Computed values

ordered Hf0.5Zr0.5Ta2MoC3 in Pm, -1.5% equibiaxial strain in (010) by MACE-MPA-0 (machine-learned potential) => volume 12.3 Å³ per atom
Re3Si in Fm-3m by HISS (remark: without LO-TO splitting) => highest zone-center phonon frequency 255 cm⁻¹
Cu3BS4 in I-42m by r2SCAN+D3(BJ) => volume 15.4 Å³ per atom
Li3GaN2 in Ia-3 by DD-RSH-CAM+SOC => theoretical band gap 4.51 eV [expt.: optical gap 4.15 eV (Li3AlN2 type, 298 K, optical absorbance and photoacoustic)]
NbW2Se4Te2 in P3m1 by r2SCAN+rVV10 => density 8.163 g/cm³, mean distance to the nearest neighbour 2.624 Å, lattice constant a 3.385 Å, lattice constant c 21.15 Å, mean distance from the Nb site to its 6 nearest neighbours 2.775 Å
SnAg2CaSe4 in I-42m, lattice fixed to that of CaAg2SnS4 by GGA-PBEsol (remark: doubtful) => hole mass (harmonic mean over directions) 0.507 m_e
Cd3STe2 in Imm2, -1% equibiaxial strain in (001) by r²SCAN => lattice constant a 4.441 Å, lattice constant b 13.33 Å, lattice constant c 6.379 Å, density 5.492 g/cm³, mean distance to the nearest neighbour 2.646 Å, shortest distance from Cd to its first shell of neighbours 2.549 Å
VRuMn2 in P4/mmm by PET-OMat-S (machine-learned potential) (remark: not the ground state) => volume 13.0 Å³ per atom
Lu2YLa3O9 in P3m1, -2% equibiaxial strain in (10-10) by SevenNet-0 (machine-learned potential) => energy relative to the unstrained cell 1.961 meV/atom, mean in-plane stress, positive in tension -1.265 GPa
hcp aluminum in P63/mmc, under 5 GPa pressure by SevenNet-0 (machine-learned potential) => volume 15.6 Å³ per atom [expt.: Al (Fm-3m) at ambient pressure: volume 16.41 Å³/atom (diffraction)]
ordered Sn0.5Ge0.5O2 in I-4 by r²SCAN => volume 18.9 Å³ per atom
Ti3Sb4 in I4/mmm by GGA-PBEsol => formation energy -0.41 eV per atom